At the r²SCAN level, pyrochlore holmium pyrogermanate shows a compression modulus of 223 GPa.

At the r2SCAN+rVV10 level, CdSnAsP in I212121 shows a compression modulus of 62 GPa.

According to r2SCAN+rVV10, Ag16AuIn15Te24Se8 in P1 has a compression modulus of 47 GPa.

According to r²SCAN, HfMoC2 in R-3m has a compression modulus of 298 GPa.

At the r²SCAN level, barium orthostannate in P4/mmm shows a compression modulus of 115 GPa.

According to r²SCAN, CuAu6In3 in R-3 has a compression modulus of 100 GPa.

According to r²SCAN, Mg2Ag5Ga3 in C2/c has a compression modulus of 79 GPa.

According to r2SCAN+rVV10, Ruddlesden-Popper distrontium iridium tetroxide has a compression modulus of 148 GPa. As measured, it has a bulk modulus of 162 GPa (20 K, synchrotron powder XRD in a diamond anvil cell with helium).

According to r²SCAN, CrB-type ScSi in Cmcm has a compression modulus of 107 GPa.

At the r²SCAN level, ScZr3N4 in Cmmm shows a compression modulus of 251 GPa.

According to r2SCAN+rVV10, PtIn7Se20 in P1 has a compression modulus of 17 GPa.

At the r²SCAN level, Ta5Mo4Fe in R-3m shows a compression modulus of 227 GPa.